Calculated properties

r2SCAN, harmonic run on yttrium oxytelluride (Y2O2Te) (space group I4/mmm, No. 139) finished: r2SCAN frequency of the lowest optical mode at Γ (negative values denote imaginary frequencies) = 66 cm-1, highest Γ-point phonon frequency without LO-TO splitting (r2SCAN) = 516 cm-1, lowest cell-doubling phonon frequency (r2SCAN, negative if imaginary) = -37 cm-1, largest-magnitude imaginary frequency in the r2SCAN phonon spectrum (shown as negative, 0 if none) = -37 cm-1, maximum phonon wavenumber at the r2SCAN level = 594 cm-1
r2SCAN+rVV10, harmonic run on HfGaSb (space group Fdd2, No. 43), element: Sb finished: r2SCAN frequency of the lowest optical mode at Γ (negative values denote imaginary frequencies) = 76 cm-1, highest Γ-point phonon frequency without LO-TO splitting (r2SCAN) = 216 cm-1, lowest cell-doubling phonon frequency (r2SCAN, negative if imaginary) = 58 cm-1, largest-magnitude imaginary frequency in the r2SCAN phonon spectrum (shown as negative, 0 if none) = 0 cm-1, maximum phonon wavenumber at the r2SCAN level = 216 cm-1, average phonon frequency (r2SCAN) = 131 cm-1
r2SCAN, harmonic run on TlRaO3 (space group Pm-3m) finished: r2SCAN frequency of the lowest optical mode at Γ (negative values denote imaginary frequencies) = 86 cm-1, highest Γ-point phonon frequency without LO-TO splitting (r2SCAN) = 542 cm-1, lowest cell-doubling phonon frequency (r2SCAN, negative if imaginary) = -151 cm-1, largest-magnitude imaginary frequency in the r2SCAN phonon spectrum (shown as negative, 0 if none) = -151 cm-1, maximum phonon wavenumber at the r2SCAN level = 544 cm-1, wavenumber of the octahedral tilting mode at the r2SCAN level (negative when imaginary) = 51 cm-1
harmonic phonons (r2SCAN, with PBEsol+U's Born charges) run on Li13Ni6Ge5O21F3 (space group Cm) finished: r2SCAN frequency of the lowest optical mode at Γ (negative values denote imaginary frequencies) = 55 cm-1, highest Γ-point phonon frequency without LO-TO splitting (r2SCAN) = 719 cm-1, lowest cell-doubling phonon frequency (r2SCAN, negative if imaginary) = 26 cm-1, largest-magnitude imaginary frequency in the r2SCAN phonon spectrum (shown as negative, 0 if none) = 0 cm-1, maximum phonon wavenumber at the r2SCAN level = 724 cm-1, average phonon frequency (r2SCAN) = 375 cm-1
r2SCAN, harmonic run on MgNb6O16 (space group P1) finished: r2SCAN frequency of the lowest optical mode at Γ (negative values denote imaginary frequencies) = 68 cm-1, highest Γ-point phonon frequency without LO-TO splitting (r2SCAN) = 951 cm-1, lowest cell-doubling phonon frequency (r2SCAN, negative if imaginary) = 50 cm-1, largest-magnitude imaginary frequency in the r2SCAN phonon spectrum (shown as negative, 0 if none) = 0 cm-1, maximum phonon wavenumber at the r2SCAN level = 994 cm-1, average phonon frequency (r2SCAN) = 386 cm-1
r2SCAN, harmonic run on Ti4V4Fe15Si9 (space group F-43m, No. 216) finished: r2SCAN frequency of the lowest optical mode at Γ (negative values denote imaginary frequencies) = 120 cm-1, highest Γ-point phonon frequency without LO-TO splitting (r2SCAN) = 418 cm-1, lowest cell-doubling phonon frequency (r2SCAN, negative if imaginary) = 81 cm-1, largest-magnitude imaginary frequency in the r2SCAN phonon spectrum (shown as negative, 0 if none) = 0 cm-1, maximum phonon wavenumber at the r2SCAN level = 428 cm-1, average phonon frequency (r2SCAN) = 261 cm-1
r2SCAN, harmonic run on Pt4HgZn3 (space group P4/mmm) finished: r2SCAN frequency of the lowest optical mode at Γ (negative values denote imaginary frequencies) = 38 cm-1, highest Γ-point phonon frequency without LO-TO splitting (r2SCAN) = 217 cm-1, lowest cell-doubling phonon frequency (r2SCAN, negative if imaginary) = 18 cm-1, largest-magnitude imaginary frequency in the r2SCAN phonon spectrum (shown as negative, 0 if none) = 0 cm-1, maximum phonon wavenumber at the r2SCAN level = 217 cm-1, average phonon frequency (r2SCAN) = 124 cm-1
harmonic phonons (r2SCAN, with PBEsol+U's Born charges) run on LaSc2CrTe6 (space group Cmc21, No. 36) finished: r2SCAN frequency of the lowest optical mode at Γ (negative values denote imaginary frequencies) = 29 cm-1, highest Γ-point phonon frequency without LO-TO splitting (r2SCAN) = 247 cm-1, lowest cell-doubling phonon frequency (r2SCAN, negative if imaginary) = 20 cm-1, largest-magnitude imaginary frequency in the r2SCAN phonon spectrum (shown as negative, 0 if none) = 0 cm-1, maximum phonon wavenumber at the r2SCAN level = 247 cm-1, average phonon frequency (r2SCAN) = 123 cm-1
r2SCAN, harmonic run on h-BN-type magnesia finished: r2SCAN frequency of the lowest optical mode at Γ (negative values denote imaginary frequencies) = 300 cm-1, highest Γ-point phonon frequency without LO-TO splitting (r2SCAN) = 553 cm-1, lowest cell-doubling phonon frequency (r2SCAN, negative if imaginary) = 113 cm-1, largest-magnitude imaginary frequency in the r2SCAN phonon spectrum (shown as negative, 0 if none) = 0 cm-1, maximum phonon wavenumber at the r2SCAN level = 718 cm-1, average phonon frequency (r2SCAN) = 407 cm-1; vs expt.: MgO (rocksalt, Fm-3m): highest zone-centre phonon 401 cm⁻¹ (powder, IR absorption)
r2SCAN, harmonic run on CuBeAlO3 (space group P3m1) finished: r2SCAN frequency of the lowest optical mode at Γ (negative values denote imaginary frequencies) = 142 cm-1, highest Γ-point phonon frequency without LO-TO splitting (r2SCAN) = 908 cm-1, lowest cell-doubling phonon frequency (r2SCAN, negative if imaginary) = 69 cm-1, largest-magnitude imaginary frequency in the r2SCAN phonon spectrum (shown as negative, 0 if none) = 0 cm-1, maximum phonon wavenumber at the r2SCAN level = 1009 cm-1, average phonon frequency (r2SCAN) = 484 cm-1
r2SCAN, harmonic run on Ta4WSi3 (space group I4/mcm, No. 140) finished: r2SCAN frequency of the lowest optical mode at Γ (negative values denote imaginary frequencies) = 52 cm-1, highest Γ-point phonon frequency without LO-TO splitting (r2SCAN) = 488 cm-1, lowest cell-doubling phonon frequency (r2SCAN, negative if imaginary) = 55 cm-1, largest-magnitude imaginary frequency in the r2SCAN phonon spectrum (shown as negative, 0 if none) = 0 cm-1, maximum phonon wavenumber at the r2SCAN level = 488 cm-1, average phonon frequency (r2SCAN) = 226 cm-1
r2SCAN+rVV10, harmonic run on Mg4Be16Se17S3 (space group P-4m2), element: Mg finished: r2SCAN frequency of the lowest optical mode at Γ (negative values denote imaginary frequencies) = 20 cm-1, highest Γ-point phonon frequency without LO-TO splitting (r2SCAN) = 600 cm-1, lowest cell-doubling phonon frequency (r2SCAN, negative if imaginary) = 9 cm-1, largest-magnitude imaginary frequency in the r2SCAN phonon spectrum (shown as negative, 0 if none) = 0 cm-1, maximum phonon wavenumber at the r2SCAN level = 605 cm-1, average phonon frequency (r2SCAN) = 307 cm-1
r2SCAN, harmonic run on V3P5 (space group Cm) finished: r2SCAN frequency of the lowest optical mode at Γ (negative values denote imaginary frequencies) = 172 cm-1, highest Γ-point phonon frequency without LO-TO splitting (r2SCAN) = 438 cm-1, lowest cell-doubling phonon frequency (r2SCAN, negative if imaginary) = 99 cm-1, largest-magnitude imaginary frequency in the r2SCAN phonon spectrum (shown as negative, 0 if none) = 0 cm-1, maximum phonon wavenumber at the r2SCAN level = 469 cm-1, average phonon frequency (r2SCAN) = 307 cm-1
r2SCAN+rVV10, harmonic run on AgHg2GaTe4 (space group I-42m, No. 121) finished: r2SCAN frequency of the lowest optical mode at Γ (negative values denote imaginary frequencies) = 19 cm-1, highest Γ-point phonon frequency without LO-TO splitting (r2SCAN) = 198 cm-1, lowest cell-doubling phonon frequency (r2SCAN, negative if imaginary) = 12 cm-1, largest-magnitude imaginary frequency in the r2SCAN phonon spectrum (shown as negative, 0 if none) = 0 cm-1, maximum phonon wavenumber at the r2SCAN level = 205 cm-1, average phonon frequency (r2SCAN) = 100 cm-1
r2SCAN, harmonic run on Sc3ZrN4 (space group Pm-3m), element: Zr finished: r2SCAN frequency of the lowest optical mode at Γ (negative values denote imaginary frequencies) = 235 cm-1, highest Γ-point phonon frequency without LO-TO splitting (r2SCAN) = 540 cm-1, lowest cell-doubling phonon frequency (r2SCAN, negative if imaginary) = 168 cm-1, largest-magnitude imaginary frequency in the r2SCAN phonon spectrum (shown as negative, 0 if none) = 0 cm-1, maximum phonon wavenumber at the r2SCAN level = 650 cm-1, average phonon frequency (r2SCAN) = 377 cm-1
r2SCAN, harmonic run on Cs2Te3 (space group Cmc21, No. 36) finished: r2SCAN frequency of the lowest optical mode at Γ (negative values denote imaginary frequencies) = 29 cm-1, highest Γ-point phonon frequency without LO-TO splitting (r2SCAN) = 167 cm-1, lowest cell-doubling phonon frequency (r2SCAN, negative if imaginary) = 18 cm-1, largest-magnitude imaginary frequency in the r2SCAN phonon spectrum (shown as negative, 0 if none) = 0 cm-1, maximum phonon wavenumber at the r2SCAN level = 168 cm-1, average phonon frequency (r2SCAN) = 67 cm-1
r2SCAN, harmonic run on half-Heusler TiPtGe (space group F-43m, No. 216) finished: r2SCAN frequency of the lowest optical mode at Γ (negative values denote imaginary frequencies) = 197 cm-1, highest Γ-point phonon frequency without LO-TO splitting (r2SCAN) = 248 cm-1, lowest cell-doubling phonon frequency (r2SCAN, negative if imaginary) = 87 cm-1, largest-magnitude imaginary frequency in the r2SCAN phonon spectrum (shown as negative, 0 if none) = 0 cm-1, maximum phonon wavenumber at the r2SCAN level = 303 cm-1, average phonon frequency (r2SCAN) = 190 cm-1
r2SCAN, harmonic run on Re3Ni (space group Pm-3m), element: Ni finished: r2SCAN frequency of the lowest optical mode at Γ (negative values denote imaginary frequencies) = 115 cm-1, highest Γ-point phonon frequency without LO-TO splitting (r2SCAN) = 213 cm-1, lowest cell-doubling phonon frequency (r2SCAN, negative if imaginary) = 94 cm-1, largest-magnitude imaginary frequency in the r2SCAN phonon spectrum (shown as negative, 0 if none) = 0 cm-1, maximum phonon wavenumber at the r2SCAN level = 233 cm-1, average phonon frequency (r2SCAN) = 155 cm-1
r2SCAN, harmonic run on CoAl5(BO3)6 (space group P-3, No. 147) finished: r2SCAN frequency of the lowest optical mode at Γ (negative values denote imaginary frequencies) = 131 cm-1, highest Γ-point phonon frequency without LO-TO splitting (r2SCAN) = 1276 cm-1, lowest cell-doubling phonon frequency (r2SCAN, negative if imaginary) = 66 cm-1, largest-magnitude imaginary frequency in the r2SCAN phonon spectrum (shown as negative, 0 if none) = 0 cm-1, maximum phonon wavenumber at the r2SCAN level = 1429 cm-1, average phonon frequency (r2SCAN) = 613 cm-1
r2SCAN, harmonic run on Pr2MgNiO6 (space group R-3, No. 148), element: Ni finished: r2SCAN frequency of the lowest optical mode at Γ (negative values denote imaginary frequencies) = 77 cm-1, highest Γ-point phonon frequency without LO-TO splitting (r2SCAN) = 707 cm-1, lowest cell-doubling phonon frequency (r2SCAN, negative if imaginary) = 73 cm-1, largest-magnitude imaginary frequency in the r2SCAN phonon spectrum (shown as negative, 0 if none) = 0 cm-1, maximum phonon wavenumber at the r2SCAN level = 719 cm-1, average phonon frequency (r2SCAN) = 357 cm-1
r2SCAN, harmonic run on CuPdTe2 (space group P-3m1, No. 164) finished: r2SCAN frequency of the lowest optical mode at Γ (negative values denote imaginary frequencies) = 70 cm-1, highest Γ-point phonon frequency without LO-TO splitting (r2SCAN) = 170 cm-1, lowest cell-doubling phonon frequency (r2SCAN, negative if imaginary) = 38 cm-1, largest-magnitude imaginary frequency in the r2SCAN phonon spectrum (shown as negative, 0 if none) = 0 cm-1, maximum phonon wavenumber at the r2SCAN level = 174 cm-1, average phonon frequency (r2SCAN) = 99 cm-1
r2SCAN, harmonic run on HfTaWB2 (space group P4/mbm, No. 127) finished: r2SCAN frequency of the lowest optical mode at Γ (negative values denote imaginary frequencies) = 130 cm-1, highest Γ-point phonon frequency without LO-TO splitting (r2SCAN) = 607 cm-1, lowest cell-doubling phonon frequency (r2SCAN, negative if imaginary) = 87 cm-1, largest-magnitude imaginary frequency in the r2SCAN phonon spectrum (shown as negative, 0 if none) = 0 cm-1, maximum phonon wavenumber at the r2SCAN level = 607 cm-1, average phonon frequency (r2SCAN) = 315 cm-1
r2SCAN, harmonic run on RuZn5 (space group I4/m, No. 87), element: Zn finished: r2SCAN frequency of the lowest optical mode at Γ (negative values denote imaginary frequencies) = -59 cm-1, highest Γ-point phonon frequency without LO-TO splitting (r2SCAN) = 253 cm-1, lowest cell-doubling phonon frequency (r2SCAN, negative if imaginary) = -49 cm-1, largest-magnitude imaginary frequency in the r2SCAN phonon spectrum (shown as negative, 0 if none) = -59 cm-1, maximum phonon wavenumber at the r2SCAN level = 253 cm-1
r2SCAN+rVV10, harmonic run on boron monosulfide (BS) (space group P-3m1, No. 164) finished: r2SCAN frequency of the lowest optical mode at Γ (negative values denote imaginary frequencies) = 210 cm-1, highest Γ-point phonon frequency without LO-TO splitting (r2SCAN) = 1045 cm-1, lowest cell-doubling phonon frequency (r2SCAN, negative if imaginary) = 24 cm-1, largest-magnitude imaginary frequency in the r2SCAN phonon spectrum (shown as negative, 0 if none) = 0 cm-1, maximum phonon wavenumber at the r2SCAN level = 1046 cm-1, average phonon frequency (r2SCAN) = 503 cm-1; vs expt.: BS (rhombohedral layered r-BS, R-3m): highest zone-centre phonon 1041 cm⁻¹ (powder, Raman scattering)
r2SCAN, harmonic run on MgHf3N4 (space group Pm-3m, No. 221) finished: r2SCAN frequency of the lowest optical mode at Γ (negative values denote imaginary frequencies) = 140 cm-1, highest Γ-point phonon frequency without LO-TO splitting (r2SCAN) = 542 cm-1, lowest cell-doubling phonon frequency (r2SCAN, negative if imaginary) = 102 cm-1, largest-magnitude imaginary frequency in the r2SCAN phonon spectrum (shown as negative, 0 if none) = 0 cm-1, maximum phonon wavenumber at the r2SCAN level = 613 cm-1, average phonon frequency (r2SCAN) = 350 cm-1
r2SCAN+rVV10, harmonic run on Ge10Se3 (space group Im-3, No. 204) finished: r2SCAN frequency of the lowest optical mode at Γ (negative values denote imaginary frequencies) = 63 cm-1, highest Γ-point phonon frequency without LO-TO splitting (r2SCAN) = 307 cm-1, lowest cell-doubling phonon frequency (r2SCAN, negative if imaginary) = 50 cm-1, largest-magnitude imaginary frequency in the r2SCAN phonon spectrum (shown as negative, 0 if none) = 0 cm-1, maximum phonon wavenumber at the r2SCAN level = 307 cm-1, average phonon frequency (r2SCAN) = 178 cm-1
r2SCAN, harmonic run on MnP-type iridium monosilicide (space group Pnma, No. 62) finished: r2SCAN frequency of the lowest optical mode at Γ (negative values denote imaginary frequencies) = 86 cm-1, highest Γ-point phonon frequency without LO-TO splitting (r2SCAN) = 435 cm-1, lowest cell-doubling phonon frequency (r2SCAN, negative if imaginary) = 43 cm-1, largest-magnitude imaginary frequency in the r2SCAN phonon spectrum (shown as negative, 0 if none) = 0 cm-1, maximum phonon wavenumber at the r2SCAN level = 454 cm-1, average phonon frequency (r2SCAN) = 237 cm-1
r2SCAN, harmonic run on V3Ni2SiO (space group Fd-3m, No. 227) finished: r2SCAN frequency of the lowest optical mode at Γ (negative values denote imaginary frequencies) = 159 cm-1, highest Γ-point phonon frequency without LO-TO splitting (r2SCAN) = 526 cm-1, lowest cell-doubling phonon frequency (r2SCAN, negative if imaginary) = 107 cm-1, largest-magnitude imaginary frequency in the r2SCAN phonon spectrum (shown as negative, 0 if none) = 0 cm-1, maximum phonon wavenumber at the r2SCAN level = 526 cm-1, average phonon frequency (r2SCAN) = 283 cm-1
r2SCAN, harmonic run on spinel CuTi2S4, element: Cu finished: r2SCAN frequency of the lowest optical mode at Γ (negative values denote imaginary frequencies) = 117 cm-1, highest Γ-point phonon frequency without LO-TO splitting (r2SCAN) = 404 cm-1, lowest cell-doubling phonon frequency (r2SCAN, negative if imaginary) = 65 cm-1, largest-magnitude imaginary frequency in the r2SCAN phonon spectrum (shown as negative, 0 if none) = 0 cm-1, maximum phonon wavenumber at the r2SCAN level = 412 cm-1, average phonon frequency (r2SCAN) = 226 cm-1
r2SCAN, harmonic run on zinc-blende GaP (space group F-43m) finished: r2SCAN frequency of the lowest optical mode at Γ (negative values denote imaginary frequencies) = 360 cm-1, highest Γ-point phonon frequency without LO-TO splitting (r2SCAN) = 360 cm-1, lowest cell-doubling phonon frequency (r2SCAN, negative if imaginary) = 84 cm-1, largest-magnitude imaginary frequency in the r2SCAN phonon spectrum (shown as negative, 0 if none) = 0 cm-1, maximum phonon wavenumber at the r2SCAN level = 396 cm-1, average phonon frequency (r2SCAN) = 251 cm-1; vs expt.: highest zone-centre phonon 365 cm⁻¹ (zincblende, quoted experimental phonon frequency)
r2SCAN, harmonic run on IrZn5 (space group P3m1, No. 156), element: Zn finished: r2SCAN frequency of the lowest optical mode at Γ (negative values denote imaginary frequencies) = 34 cm-1, highest Γ-point phonon frequency without LO-TO splitting (r2SCAN) = 243 cm-1, lowest cell-doubling phonon frequency (r2SCAN, negative if imaginary) = 27 cm-1, largest-magnitude imaginary frequency in the r2SCAN phonon spectrum (shown as negative, 0 if none) = 0 cm-1, maximum phonon wavenumber at the r2SCAN level = 246 cm-1, average phonon frequency (r2SCAN) = 136 cm-1
r2SCAN, harmonic run on Ni6GeSiB (space group P-6, No. 174) finished: r2SCAN frequency of the lowest optical mode at Γ (negative values denote imaginary frequencies) = 142 cm-1, highest Γ-point phonon frequency without LO-TO splitting (r2SCAN) = 573 cm-1, lowest cell-doubling phonon frequency (r2SCAN, negative if imaginary) = -45 cm-1, largest-magnitude imaginary frequency in the r2SCAN phonon spectrum (shown as negative, 0 if none) = -45 cm-1, maximum phonon wavenumber at the r2SCAN level = 642 cm-1